Calculated properties

Q: What does PBEsol give for carbon replacing nitrogen (site 2 of 8) in ordered In0.125Al0.875N [Pm, #6] (substitution level 1/16) (remark: doubtful: the moment doesn't fit the electron count, so bands are partly filled on this k-mesh)?
A: The computed maximum bandgap in the neighbourhood of the Fermi energy is 2.394 eV and the computed gap between the highest occupied and lowest unoccupied levels is 0.000 eV.

Q: What does PBEsol give for Li2CuPS4 [Aem2, #39] (remark: doubtful)?
A: The electron band mass is 1.24 m_e.

Task: estimate the HSE06 result for Fe8Pt6CoPd [P-1, #2].
Answer: largest atomic spin magnetic moment 3.574 Bohr magnetons

Task: estimate the r2SCAN+SOC result for selenium replacing bromine in Rb2PdI2Br4 [I4/mmm, #139] (substitution level 1/16) (remark: doubtful: it includes the strain energy of another functional's geometry).
Answer: substitutional energy 1.31 eV

Q: What does r2SCAN give for the HfZr2NbN4 (11-20) surface [R3m, #160] (film 4.8 angstroms in thickness)?
A: The surface formation energy is 2.75 J/m2.

Task: estimate the r2SCAN+D3(BJ) result for a neutral gallium vacancy defect in Zr2GaN [R3m, #160] (relative to the pure elements, supercell of 28 atoms).
Answer: E_form 3.10 eV

Task: estimate the PBEsol result for the FrRb2Br3 (10-10) surface [P-3m1, #164] (film 17.1 angstroms in thickness).
Answer: ionisation energy 4.81 eV

Task: estimate the HSE06 result for the Ba3LaO4 (010) surface [Pmn2_1, #31] (film 7.6 angstroms in thickness) (remark: doubtful: it includes the strain energy of another functional's geometry).
Answer: surface formation energy 0.19 J/m2

Task: estimate the HSE06 result for Ga2Al3N5 [I-4m2].
Answer: a-axis lattice constant 3.127 Å and lattice constant c 22.05 Å

Task: estimate the HSE06 result for oxygen replacing nitrogen in NH4At [P-43m, #215] (substitution level 1/8) (remark: doubtful: it includes the strain energy of another functional's geometry).
Answer: substitutional energy 4.09 eV

Q: What does HSEsol give for manganese replacing rhodium in L12 TaRh3 (substitution level 1/24)?
A: The electronic DOS in a window of about ±0.4 eV centered on the Fermi energy is 0.362 states/eV per atom, the electron spin polarization in an energy window around E_F is 8.31 %, the net magnetic moment of the simulation cell (spin only) is 3.145 Bohr magnetons and the largest atomic spin magnetic moment is 4.052 Bohr magnetons.

Q: What does HSE06 give for Au substituting for Cu in CuSiO3 [Pmma] (1 in 6) (remark: not the ground state; doubtful: it includes the strain energy of another functional's geometry)?
A: The substitutional energy is 3.11 eV.

Task: estimate the r2SCAN result for bismuth replacing selenium (4-fold site) in Cr4TiSe8 [P-3m1, #164] (substitution level 1/16).
Answer: electronic DOS in a window of about ±0.4 eV centered on the Fermi energy 0.317 states/eV per atom, electron spin polarization in an energy window around E_F 27.50 %, net magnetic moment of the simulation cell (spin only) 23.15 Bohr magnetons and largest atomic spin magnetic moment 3.103 Bohr magnetons

Task: estimate the optB88-vdW result for a neutral C interstitial in SrW4O12 [Im-3m] (34-atom cell, from the pure elements) (remark: doubtful: it includes the strain energy of another functional's geometry).
Answer: E_form 8.48 eV

Q: What does PBEsol give for the Au2Zn2Al (110) surface [Cmc2_1, #36] (film 12.5 angstroms in thickness) (remark: doubtful: the cells may differ in a second way, such as a distortion that only some of them made, so their differences needn't come from the stated change)?
A: The work function Φ is 4.52 eV.

Task: estimate the HSE06 result for chromium replacing vanadium (14-fold site) in V8W [I4/mmm, #139] (substitution level 1/24).
Answer: electronic DOS in a window of about ±0.4 eV centered on the Fermi energy 1.024 states/eV per atom

Task: estimate the PBEsol result for a neutral fluorine vacancy defect in CsAgPbF6 [P312, #149] (relative to the pure elements, supercell of 27 atoms).
Answer: E_form 2.56 eV

Task: estimate the vdW-DF-cx result for PdGeS2Te [C2/m, #12].
Answer: electron band mass 0.33 m_e

Task: estimate the LDA result for PdAuCu4Al6 [I4/mmm] (remark: doubtful: it includes the strain energy of another functional's geometry).
Answer: formation energy per atom -0.32 eV/atom

Task: estimate the MS-PBEl result for a neutral iridium vacancy defect in Sr2CaLaIr [P4/mmm, #123] (30-atom simulation cell).
Answer: electronic DOS in a window of about ±0.4 eV centered on the Fermi energy 0.913 states/eV per atom

Task: estimate the HSE06 result for strontium replacing yttrium (next to 1 Ni and 6 Pt) in Y3Pt2Ni [P2_1/m, #11] (substitution level 1/12).
Answer: substitutional energy 1.47 eV

Q: What does r2SCAN give for a neutral Te-on-Sc antisite (next to 1 Se, 2 Si and 3 Te) in Sc6Si2Te3Se [P-1] (36-atom cell)?
A: The average outward displacement of the defect's nearest neighbors is 0.165 Å and the greatest distance moved by any host atom is 0.364 Å.

Task: estimate the r2SCAN result for the Li2PtO3 (010) surface [C2/m, #12] (film 4.5 angstroms in thickness).
Answer: computed band gap E_g 0.00 eV
In the lab, bulk Li2PtO3 (C2/m) shows a band gap of 2.3 eV (UV-visible reflectance).

Q: What does r2SCAN give for Zr6AuGa [Pm-3]?
A: The a-axis lattice constant is 5.495 Å.

Q: What does vdW-DF give for β-Ti3Au?
A: The electronic DOS in a window of about ±0.4 eV centered on the Fermi energy is 1.145 states/eV per atom.

Task: estimate the LDA result for ordered TaNbSe1.5S1.5 [Pm, #6].
Answer: electronic DOS in a window of about ±0.4 eV centered on the Fermi energy 0.466 states/eV per atom

Q: What does GAM give for the RhZn2Ga (11-20) surface [P6_3/mmc, #194] (film 10.4 angstroms in thickness) (remark: doubtful: it includes the strain energy of another functional's geometry)?
A: The surface formation energy is 0.99 J/m2.

Task: estimate the TPSS result for the (010) surface of Ga3Al2P5 [Imm2] (9.6 Å film).
Answer: ionisation energy 5.59 eV

Q: What does PBEsol give for Bi substituting for Ge in Zn2GeO4 [R-3] (1 in 6)?
A: The substitutional energy is 3.61 eV.

Task: estimate the optB88-vdW result for gold replacing niobium in Nb2GaC MAX phase [P6_3/mmc, #194] (doped with 25% gold).
Answer: electronic DOS in a window of about ±0.4 eV centered on the Fermi energy 0.460 states/eV per atom

Q: What does LDA give for Hf5ZrAlAs2 [Amm2, #38] (remark: doubtful: it includes the strain energy of another functional's geometry)?
A: The formation energy per atom is -0.65 eV/atom.

Q: What does r2SCAN+D3(BJ) give for ordered Hf0.25Zr0.75SSe [P1, #1]?
A: The a-axis lattice constant is 3.720 Å, the cell parameter along the b axis is 6.433 Å and the lattice constant c is 12.67 Å.